First-principles data

rev-vdW-DF2 gives NbBr4 (C2/m, #12) (+1.5% isotropic strain within the (100) plane) an energy difference ΔE with respect to the unstrained lattice of 1.562 meV per atom and an average in-plane normal stress (+ tensile, − compressive) of 0.601 GPa. DFT (PBE) predicts that cubic PbTiO3 (Pm-3m, #221) (Pm-3m starting model) has a relative energy vs. the P4mm polymorph of 41.07 meV per atom. DFT (PBEsol) predicts that Sr4PtO6 (R-3c, #167) has a unit-cell parameter a of 9.696 Å, a cell parameter along the c axis of 11.86 Å, a density of 6.619 g/cm3 and an average nearest-neighbor distance ⟨d_NN⟩ of 2.239 Å. Measurements on it find a = 9.74, c = 11.9 Å (diffraction). PET-OMat-S (machine-learned potential) gives HfZrTaN3 (P21/m, #11) a frequency of the lowest Γ-point optical mode (negative values denote imaginary frequencies) of 89.76 cm-1.